DFT results

| Formula | Symmetry | System | Theory | Calculated band gap Eg [eV] | experimental value |
|---|---|---|---|---|---|
| Mo4NbSi | Amm2, No. 38 | +2% uniaxial strain along [001] | HISS | 0.0 | - |
| AlCsH6NaRb | F-43m, No. 216 | - | HSE06 | 3.2 | - |
| SrRuHgH6 | R3m | - | HSE06 | 3.3 | - |
| Cl6InTlZn | P312, No. 149 | - | HSE06 | 4.5 | - |
| SrCu2Te2 | P-3m1 | - | DD-r²SCANH | 1.8 | - |
| La4N2S3 | C2/c, No. 15 | - | HSE06 | 2.6 | - |
| La4O12Ti3 | R-3, No. 148 | +2.4% biaxial strain in the (11-20) plane | HSE06 | 4.5 | unstrained La4O12Ti3 (R-3): band gap = 3.9 eV (powder, diffuse reflectance) |
| InN4ScY2 | P4/mmm, No. 123 | - | WC | 0.0 | - |